First-principles data

formula & symmetry & case & functional & remark & computed energy gap [eV] & experiment \\
\hline
Ag2B & Immm & at 4 GPa & r²SCAN-L & - & 0.0 & - \\
CrMo2C2 & R-3m & - & HISS & - & 0.0 & - \\
Y$_{2}$Mo$_{2}$O$_{7}$ & Fd$\bar{3}$m & - & PBEsol & - & 0.0 & - \\
Sr3SiSe & Imma & - & PBE0 & - & 1.2 & - \\
Fe$_{3}$CoPtNi$_{7}$ & Pmmm & (001) biaxial strain, ε = -0.5% & r²SCAN & - & 0.0 & - \\
LaAu$_{2}$ZnSb & P4/nmm & - & mBEEF & - & 0.0 & - \\
TaRh$_{2}$ & Cmcm & - & BLYP & - & 0.0 & - \\
Y$_{2}$MnNi$_{4}$Sb$_{3}$ & P$\bar{4}$m2 & - & PBEsol+DMFT & - & 0.0 & - \\
FeCSi & C2/m & spin-restricted & PBEsol & - & 0.0 & - \\
Zr$_{3}$S$_{2}$SeTe$_{3}$ & R3 & - & LDA & - & 0.0 & - \\
V$_{3}$Cr$_{3}$RhGa & R3 & lattice parameters set to V$_{3}$Mo$_{3}$RhGa values & PBEsol & - & 0.0 & - \\
CaWO4 & R-3m & - & HSE06 & - & 3.1 & - \\
beta-PbO & Pbcm & +3.6% biaxial strain in the (100) plane & HSE06 & - & 3.0 & unstrained PbO (Pbcm): band gap 2.7 eV (at an unstated temperature) \\
TiNb$_{2}$WCo$_{2}$ & I4mm & - & r²SCAN+SOC & - & 0.0 & - \\
Ga$_{2}$Al$_{4}$N$_{3}$P$_{3}$ & Cm & (100) biaxial strain, ε = +2% & PBEsol & - & 0.3 & - \\
ErMoN2 & R-3m & - & PBEsol+SOC & not the ground state & 0.0 & - \\
W$_{2}$HfS$_{2}$Se$_{2}$Te$_{2}$ & P3m1 & - & HSE06+D3(BJ) & - & 0.0 & - \\
ScNbCo$_{4}$ & F$\bar{4}$3m & - & HSE06 & - & 0.0 & - \\
IrPt$_{6}$Ag$_{3}$ & P3m1 & - & HSE12 & - & 0.0 & - \\
C$_{3}$F$_{3}$BrN$_{2}$S$_{3}$ & P2$_{1}$/m & - & HSE06+D3(BJ) & - & 2.5 & - \\
PdTe$_{2}$Br$_{6}$ & P$\bar{1}$ & - & rSCAN & - & 1.2 & - \\
lead metastannate (PbSnO$_{3}$) & R$\bar{3}$ & at a pressure of 10 GPa & GW (G₀W₀@r²SCAN) & - & 3.8 & PbSnO3 (Fd-3m) at ambient pressure: band gap 2.8 eV (powder, UV-vis diffuse reflectance) \\
ordered Cd$_{0.25}$Zn$_{0.5}$Hg$_{0.25}$Se$_{0.75}$Te$_{0.25}$ & Cc & - & SCAN0 & - & 1.9 & - \\
NbAg$_{4}$ & I4/m & - & r²SCAN-L & - & 0.0 & - \\
C$_{7}$H$_{6}$ClNO$_{4}$S & P$\bar{1}$ & under uniaxial strain of -1.5% in the [001] direction & HSE12 & doubtful: the cell may not be fully relaxed & 4.0 & - \\
K2HgSiTe4 & I-42m & - & HSE12 & - & 1.8 & - \\
zircon-type scandium phosphate & - & - & r²SCAN & - & 5.2 & optical gap 7.5 eV (powder, exciton peak in VUV luminescence excitation spectrum) \\
barium iron niobate (Ba$_{2}$FeNbO$_{6}$) & P4/mmm & 67% unlike-species pairs, P4/mmm ordering & r²SCAN & - & 0.2 & - \\
TiNbPd$_{8}$ & P4/m & at a pressure of 6 GPa & HSE06 & - & 0.0 & - \\
Hg3AsI3 & Pm & - & HSE06 & - & 1.0 & - \\
MgAlB$_{4}$ & P6/mmm & - & r²SCAN+D3(BJ) & - & 0.0 & MgAlB4 (phase not stated): band gap 0 eV (a metal, no gap) \\
ordered AlAs$_{0.875}$Sb$_{0.125}$ & R3 & - & HSE06 & - & 0.7 & - \\